{"formula": "(10-11)-oriented ZrIrSn surface", "sg": "P-62m, no. 189", "xc": "DFT-r2SCAN", "surface energy γ [J m-2]": 1.49}
{"formula": "NaNbO3", "sg": "Pna21, no. 33", "xc": "DFT-HSE06", "theoretical smallest direct gap [eV]": 3.88, "theoretical band gap with SOC [eV]": 3.88, "experimental value": "NaNbO3 (Pbcm): smallest direct gap 4.45 eV (295 K, spectroscopic ellipsometry), band gap 3.4 eV (photoconductivity)"}